CdZrO3 (R3c) | vdW-DF2 (remark: without LO-TO splitting) | highest zone-center phonon frequency 697 cm-1
Cs$_2$ClI (R$\bar{3}$m) | RPBE (remark: without LO-TO splitting) | highest zone-center phonon frequency 88 cm-1
indium antimonide (InSb) | PBE+D3(BJ) (remark: without LO-TO splitting) | highest zone-center phonon frequency 173 cm-1; vs observed: highest zone-centre phonon 179.5 cm⁻¹ (300 K, THz-TDS and far-FTIR reflectivity)
Rb$_4$PtPd intermetallic (R$\bar{3}$m) | PET-OMat-S (machine-learned potential) (remark: without LO-TO splitting) | highest zone-center phonon frequency 73 cm-1
WC-type WN, -2.25% (0001) biaxial strain, out-of-plane dimension fixed | GGA-PBEsol (remark: without LO-TO splitting) | highest zone-center phonon frequency 543 cm-1
potassium lanthanum lutetium sulfide (K$_2$LaLuS$_4$) (C2/m) | MACE-MPA-0 (machine-learned potential) (remark: without LO-TO splitting) | highest zone-center phonon frequency 259 cm-1
LiZnPS$_4$ (I$\bar{4}$), -4.5% (001) biaxial strain, out-of-plane dimension fixed | GGA-PBEsol (remark: without LO-TO splitting) | highest zone-center phonon frequency 560 cm-1
ScCd3C (Pm-3m) | PET-OMat-S (machine-learned potential) (remark: without LO-TO splitting) | highest zone-center phonon frequency 343 cm-1